## Cr$_{2}$TiW$_{2}$N$_{5}$ (space group P$\bar{6}$m2, hexagonal), P-6m2 order with 10% unlike pairs
PET-OMat-S (machine-learned potential) results
mean atomic volume: 9.5 A^3/atom

## Ge$_{4}$SnS$_{3}$Se$_{2}$ (space group I4/mmm, tetragonal), at 1 GPa
DFT-r2SCAN results
mean atomic volume: 21.6 A^3/atom

## TiWO$_{5}$ (space group Cm, monoclinic)
DFT-r2SCAN results
mean atomic volume: 13.2 A^3/atom

## GeHfO$_{3}$ (space group R3m, rhombohedral)
vdW-DF-cx results
mean atomic volume: 14.0 A^3/atom

## Sc$_{2}$Zr$_{3}$Co$_{2}$ (space group C2/m, monoclinic), at 4.5 GPa
DFT-HSE06 results
mean atomic volume: 18.7 A^3/atom

## Ba3CaHf2Se8 (space group P-3m1)
DFT-HSE06 results
mean atomic volume: 33.6 A^3/atom

## Sn$_{2}$Te$_{3}$ (space group P1, triclinic), +1% biaxial strain in the (001) plane
DFT-PBEsol results
mean atomic volume: 31.3 A^3/atom

## Hf3Nb3Pt2 (space group Pmm2), -3% uniaxial strain along [010]
PET-OMAD-S (machine-learned potential) results
mean atomic volume: 17.7 A^3/atom

## CaCoSn (space group P4/nmm, tetragonal)
DFT (LDA) results
remark: doubtful
mean atomic volume: 20.6 A^3/atom

## L12 Cu3Ag (space group Pm-3m)
r2SCAN-L results
mean atomic volume: 13.3 A^3/atom

## Nb$_{2}$WTiO$_{8}$ (space group Cmmm, orthorhombic)
r2SCAN+D3(BJ) results
mean atomic volume: 11.2 A^3/atom

## SrMg$_{4}$O$_{5}$ (space group C2/m, monoclinic), +1.5% biaxial strain in the (001) plane
PET-OMat-S (machine-learned potential) results
mean atomic volume: 11.8 A^3/atom

## PtSnMoS$_{6}$ (space group P3m1, trigonal)
rev-vdW-DF2 results
mean atomic volume: 19.8 A^3/atom

## ScIn$_{2}$Te$_{4}$ (space group R$\bar{3}$m, rhombohedral)
r2SCAN+D3(BJ) results
mean atomic volume: 34.0 A^3/atom

## Ti4C3O (space group R-3m)
r2SCAN+D3(BJ)-ATM results
mean atomic volume: 10.0 A^3/atom

## BaLuP$_{2}$O$_{8}$ (space group P$\bar{3}$m1, trigonal), at 2 GPa
DFT-HSE06 results
mean atomic volume: 15.4 A^3/atom

## KNdO$_{2}$ (space group R$\bar{3}$m, rhombohedral), +1.5% biaxial strain in the (10-10) plane
DFT-PBEsol results
mean atomic volume: 17.3 A^3/atom

## KH3Cu2S2O10 (space group C2/m)
SevenNet-0 (machine-learned potential) results
mean atomic volume: 11.1 A^3/atom

## TaW3SSe7 (space group P3m1), -0.5% uniaxial strain along [11-20]
r2SCAN+D3(BJ) results
mean atomic volume: 20.5 A^3/atom

## karelianite (V$_{2}$O$_{3}$), -0.5% biaxial strain in the (11-20) plane
MS-B86bl results
mean atomic volume: 10.2 A^3/atom
measured: unstrained V2O3 (R-3c): volume 9.88 Å³/atom (diffraction)

## Al$_{3}$GeN (space group Pm$\bar{3}$m, cubic), at 12 GPa
r2SCAN+SOC results
mean atomic volume: 12.5 A^3/atom

## SiCl$_{2}$F$_{3}$I (space group Cmce, orthorhombic), at 0.5 GPa
HSE06+D3(BJ) results
mean atomic volume: 21.7 A^3/atom

## CaZrPb$_{2}$O$_{6}$ (space group P4mm, tetragonal)
MACE-MPA-0 (machine-learned potential) results
remark: doubtful: it relaxed to a cell whose proportions differ from the given one's by over 8%
mean atomic volume: 16.6 A^3/atom

## CdHg$_{3}$STe$_{3}$ (space group Amm2, orthorhombic)
optPBE-vdW results
mean atomic volume: 34.5 A^3/atom

## Y4AgAl3 (space group Pmm2)
BEEF-vdW results
mean atomic volume: 24.7 A^3/atom

## GaAlPAs (space group Pmm2, orthorhombic)
SevenNet-0 (machine-learned potential) results
mean atomic volume: 22.1 A^3/atom

## Li$_{7}$Pt$_{2}$ (space group P$\bar{3}$1m, trigonal)
DFT-HSE06 results
mean atomic volume: 15.5 A^3/atom

## TaVSi$_{6}$C$_{8}$ (space group Pm, monoclinic), -1.5% uniaxial strain along [100]
DFT-r2SCAN results
mean atomic volume: 10.9 A^3/atom

## ZrNiGe (space group Pnma, orthorhombic), +2% uniaxial strain along [100]
DFT-PBEsol results
mean atomic volume: 15.4 A^3/atom

## NiPd$_{4}$Se (space group C2/m, monoclinic)
DFT-PBEsol results
mean atomic volume: 14.3 A^3/atom

## RuAu$_{5}$ (space group C2/m, monoclinic)
DFT-PBEsol results
mean atomic volume: 16.4 A^3/atom

## La12Sn3Al (space group P4/mmm)
HSE12+SOC results
mean atomic volume: 32.2 A^3/atom